When tetragonal Lu3Ru2Al (P4/mmm) is calculated with PET-OMAD-S (machine-learned potential), the mean atomic volume is 19 Å3/atom.
We ran MACE-MPA-0 (machine-learned potential) on Ta3NbAu2 (Fmm2) (remark: doubtful: it relaxed to a cell whose proportions differ from the given one's by over 8%) and found that its mean atomic volume is 18 Å3/atom.
We ran PBEsol on orthorhombic AlGa3N2PSb (Imm2) and found that its mean atomic volume is 17 Å3/atom.
We ran r²SCAN on YScGa (P4/nmm) and found that its mean atomic volume is 24 Å3/atom.
When tetragonal Pt5Zn (P4/mmm) is calculated with r2SCAN+SOC, the mean atomic volume is 15 Å3/atom.
We ran rev-vdW-DF2 on vacancy-ordered double perovskite Rb2SnCl6 and found that its mean atomic volume is 29 Å3/atom. When Rb2SnCl6 (Fm-3m) is measured, the volume is 28.94 Å³/atom (diffraction).
We ran HSE06 on monoclinic AgInSO (P2/m) and found that its mean atomic volume is 18 Å3/atom.
When tetragonal Ti2CrAg (P4/mmm) is calculated with PET-OMat-S (machine-learned potential), the mean atomic volume is 16 Å3/atom.
We ran BEEF-vdW on tetragonal Ca2Cu4SiAs3 (P-4m2) and found that its mean atomic volume is 18 Å3/atom.
We ran MACE-MPA-0 (machine-learned potential) on tetragonal TmMn2Ge2 (I4/mmm) and found that its mean atomic volume is 17 Å3/atom.
When orthorhombic ZnTeO3 (Pnma) is calculated with PBEsol, the mean atomic volume is 12 Å3/atom. As measured, ZnTeO3 (Pbca) has a volume of 14.46 Å³/atom (diffraction).
We ran MACE-MPA-0 (machine-learned potential) on monoclinic Ga6As3P2Sb (Cm) and found that its mean atomic volume is 24 Å3/atom.
We ran HSE06 on trigonal SnSi3O8 (P3m1) and found that its mean atomic volume is 19 Å3/atom.
We ran PBEsol on monoclinic NbPt4Pd2 (C2/m) and found that its mean atomic volume is 15 Å3/atom.
When rhombohedral CsAcS2 (R3m) is calculated with PET-MAD-S 1.6 (machine-learned potential), the mean atomic volume is 35 Å3/atom.
We ran PBEsol on hexagonal Ca2AgAuAs2 (P-6m2) and found that its mean atomic volume is 22 Å3/atom.
We ran PBEsol on PdAu3In3Sn3 (P3m1) and found that its mean atomic volume is 23 Å3/atom.
When tetragonal Sr2Cu2SSeF2 (P4mm) is calculated with PBEsol, the mean atomic volume is 17 Å3/atom.
When tetragonal Ba3Sr4 (I4/mmm) is calculated with PET-MAD-S 1.6 (machine-learned potential), the mean atomic volume is 59 Å3/atom.
We ran r2SCAN+D3(BJ) on rhombohedral Ti2PS2 (R-3m) and found that its mean atomic volume is 18 Å3/atom.
We ran HSE06 on tetragonal NbTe4 (P4/mcc) and found that its mean atomic volume is 29 Å3/atom. Measurements on it find a volume of 28.88 Å³/atom (diffraction).
When monoclinic SnGeSSe (P21/m) is calculated with r2SCAN+rVV10, the mean atomic volume is 24 Å3/atom.
When In4AlAs5 (Cm) is calculated with MACE-MPA-0+D3(BJ) (machine-learned potential), the mean atomic volume is 27 Å3/atom.
When tetragonal WPt3Cu2 (P4/mmm) is calculated with EAM (force field) (remark: doubtful: it relaxed to a cell whose proportions differ from the given one's by over 8%), the mean atomic volume is 14 Å3/atom.
When orthorhombic CsMnO4 is calculated with r²SCAN, the mean atomic volume is 19 Å3/atom. Measurements on it find a volume of 19.32 Å³/atom (diffraction).
We ran PBEsol on hexagonal BaAlGaO4 (P63) and found that its mean atomic volume is 15 Å3/atom.
When Ba4Y4SbAs3 (Amm2) is calculated with PBEsol, the mean atomic volume is 31 Å3/atom.
When orthorhombic HgHfTiAg (Cmm2) is calculated with r²SCAN, the mean atomic volume is 19 Å3/atom.
When monoclinic MnCoFePt5Pd2Ni2 (Pm) is calculated with r²SCAN, the mean atomic volume is 14 Å3/atom.
We ran r²SCAN on tetragonal TiRh and found that its mean atomic volume is 15 Å3/atom. Experiment gives TiRh (P4/mmm) a volume of 14.95 Å³/atom (diffraction).
We ran PBEsol on Cr2Co5Ni (I4/mmm) (remark: doubtful) and found that its mean atomic volume is 10 Å3/atom.
We ran PET-OMat-S (machine-learned potential) on hexagonal YNi6Ge6 (P6/mmm) and found that its mean atomic volume is 14 Å3/atom.